Computed values

When WSnCu6Se4S4 [Imm2, orthorhombic] is calculated with DFT (LDA), the ΔE_f is -0.4 eV/atom. We ran MS1 on Be4NaP3 [R-3m, rhombohedral] and found that its ΔE_f is -0.4 eV/atom. When Ir2HfMg [Fm-3m, cubic] is calculated with hybrid DFT (HSE06), the ΔE_f is -1.0 eV/atom. When Pt2CdGa [P4/mmm] is calculated with PET-OMat-S (machine-learned potential), the ΔE_f is -0.5 eV/atom. We ran PET-OMAD-S (machine-learned potential) on Al3Rh2Mo [P4/mmm, tetragonal] and found that its ΔE_f is -0.7 eV/atom. When ordered Ta0.5Nb0.5Al2 [F-43m, cubic] is calculated with hybrid DFT (HSE06) (remark: doubtful: it includes the strain energy of another functional's geometry), the ΔE_f is -0.3 eV/atom. When In2Cu2STe3 [C2, monoclinic] is calculated with optB88-vdW, the ΔE_f is -0.3 eV/atom. When Al2Ni [P-62m, hexagonal] is calculated with hybrid DFT (HSE06), the ΔE_f is -0.5 eV/atom. We ran DFT (r2SCAN) on Ac2SeSBr2 [P-4m2] and found that its ΔE_f is -2.5 eV/atom. When ZnHgCdMg2Te5 [Cm, monoclinic] is calculated with rMS-RPBEl (remark: doubtful: it includes the strain energy of another functional's geometry), the ΔE_f is -0.6 eV/atom. We ran DFT (LDA) on CdZrMg [P4/nmm, tetragonal] and found that its ΔE_f is -0.1 eV/atom. We ran DFT (LDA) on alpha-cristobalite-like CO2 [P4_12_12, tetragonal] and found that its ΔE_f is -1.2 eV/atom. We ran SevenNet-l3i5 (machine-learned potential) on ordered Ba0.5Ca0.5Eu2 [P4/mmm, tetragonal] and found that its ΔE_f is 0.0 eV/atom. We ran BEEF-vdW on Ti2S2SeTe [P3m1, trigonal] and found that its ΔE_f is -1.1 eV/atom. We ran RPA@r2SCAN on HIrS2 [P3m1, trigonal] and found that its ΔE_f is -0.4 eV/atom. We ran r2SCAN+SOC on SnSc4N2S [P-6m2, hexagonal] and found that its ΔE_f is -1.8 eV/atom. We ran TPSS on Cu4AuZr [F-43m, cubic] (remark: doubtful: it includes the strain energy of another functional's geometry) and found that its ΔE_f is -0.3 eV/atom. We ran hybrid DFT (HSE06) on BaMoO4 [Cmcm] (remark: doubtful: it includes the strain energy of another functional's geometry) and found that its ΔE_f is -2.5 eV/atom. Measurements on BaMoO4 (scheelite, tetragonal, I41/a) find a formation enthalpy of -1550 kJ/mol (powder, 298.15 K, solution calorimetry). We ran DFT (r2SCAN) on Sn3TiS5Se3 [R3m, rhombohedral] and found that its ΔE_f is -0.7 eV/atom. When In2ZnCl4 [C2/m, monoclinic] is calculated with rVV10, the ΔE_f is -1.1 eV/atom. When PbZnAg2S2Te2 [Fmm2, orthorhombic] is calculated with DFT (r2SCAN), the ΔE_f is -0.3 eV/atom. We ran DFT-PBEsol on Ti3VC2N2 [P4mm] and found that its ΔE_f is -1.3 eV/atom. When GaCdCuS3 [Cm, monoclinic] is calculated with hybrid DFT (HSE06), the ΔE_f is -0.7 eV/atom. We ran LAK on AgAuBaGe2 [I-4m2, tetragonal] and found that its ΔE_f is -0.4 eV/atom.